DFT results

Sn2PbGeSe2Te2 (Pm) by r2SCAN+rVV10 → lowest optical-branch frequency at the BZ center (negative for an imaginary mode) 23.95 1/cm
Ti2Ag (I4/mmm), -0.5% uniaxial strain along [001] by DFT-PBEsol → electronic DOS in a window of about ±0.2 eV centered on the Fermi energy 0.708 states/eV per atom, average vF 3.260 10⁵ m/s, elastic strain energy -0.055 meV atom⁻¹, uniaxial stress (tension positive) -0.195 GPa
ordered Ga₀.₂₅Al₀.₇₅As (Pmm2) by DFT-PBEsol → heat of formation -0.4 eV atom⁻¹
InGa₂Sb₃ (indium gallium antimonide) (Imm2) by DFT-PBEsol → average volume per atom 30 Å3/atom
La₆MnZnN₂ (lanthanum manganese zinc nitride) (I4/mmm), (110)-plane biaxial strain: -2.4% by DFT-PBEsol → a-axis length 5.347 angstrom, c lattice constant 15.78 angstrom, density ρ 7.234 g/cm³, mean distance to the closest neighbouring atom 2.563 angstrom, shortest Zn nearest-neighbour distance 3.118 angstrom, d_max from Zn to its first coordination shell 3.118 angstrom
CaPb₂F₆ (calcium lead fluoride) (Immm) by HISS+SOC → theoretical bandgap energy 6.0 eV
Au4Cu (I4/mmm) by BEEF-vdW → electronic DOS in a window of about ±0.2 eV centered on the Fermi energy 0.284 states/eV per atom
ordered SrS₀.₂₅Se₀.₇₅ (P4/mmm) by MS-PBEl → harmonic average of the effective mass of holes over crystal directions 0.522 mₑ
TiVCN (R3m), under an applied pressure of 2.5 GPa by DFT-HSE06 → theoretical bandgap energy 0.0 eV
scandium antimonide (ScSb) (P6₃/mmc), under an applied pressure of 1 GPa by r2SCAN+rVV10 → average volume per atom 25 Å3/atom; vs observed: ScSb (Fm-3m) at ambient pressure: volume = 25.05 Å³/atom (diffraction)
gallium niobate (GaNbO₄) (F4̄3m), +1.5% [110] uniaxial strain, lateral dimensions fixed by N12 → ε(0) 4
intermetallic HfTaMo₂ (Fm3̄m) by DFT-HSE06 → theoretical bandgap energy 0.0 eV
Mg4ZnS2Se3 (Imm2), +1.5% biaxial strain in the (001) plane by PET-MAD-S 1.6 (machine-learned potential) → elastic strain energy 1.893 meV atom⁻¹, mean in-plane stress σ∥ (positive = tensile) 0.816 GPa
TiVB₄ (titanium vanadium boride) (Immm) by r2SCAN+SOC → heat of formation -0.9 eV atom⁻¹
NaTl3Br4 (Cmmm), +2% uniaxial strain along [010] by LAK → theoretical minimum vertical band gap 2.544 eV
MgRh2O6 (P-31m) by DFT-HSE06 → theoretical bandgap energy 0.0 eV
ordered Hf₂.₅Ti₀.₅In (C222) by DFT-r2SCAN → Hf–neighbour distance averaged over the 12 closest atoms 3.112 angstrom
silica (SiO₂) (C2/m) by DFT-PBEsol → direction-averaged optical dielectric constant 3.367, isotropically averaged refractive index n(λ → ∞) 1.835; vs observed: SiO2 (amorphous): electronic permittivity = 2.13 (293 K, square of refractive index); SiO2 (amorphous, fused silica glass): refractive index = 1.458 (at 589 nm)
Cd₃Mg₂SeS₄ (Cm) by PET-OMat-S (machine-learned potential) → isotropic shear modulus μ (Hill approximation) 17.47 GPa, Young's modulus (Voigt–Reuss–Hill average) 47.10 GPa, largest normal-mode wavenumber at the simulation cell's Brillouin-zone center 332.8 1/cm, E_mix (ref. Mg₂Cd₃Se₅ and Mg₂Cd₃S₅, both Cm) 10.92 meV atom⁻¹, Poisson's ratio (Hill) 0.348, polycrystalline longitudinal sound velocity 4.417 km s⁻¹
LuNaPo₂ (R3̄m) by vdW-DF-C09 → Debye temperature (elastic) 166.0 K
intermetallic Hf₂RuZn (P4/mmm) by DFT-HSE06 → theoretical bandgap energy 0.0 eV
BeZn₃Te₄ (beryllium zinc telluride) (P4̄3m), +3% biaxial strain parallel to (001), zero out-of-plane strain by BLYP+D3(BJ)-ATM → ε(0) 11
intermetallic RuPt (P4/mmm) by DFT (LDA) → average volume per atom 14 Å3/atom
In3AlPAs3 (Cm) by PET-OMat-S (machine-learned potential) → lowest optical-branch frequency at the BZ center (negative for an imaginary mode) 46.75 1/cm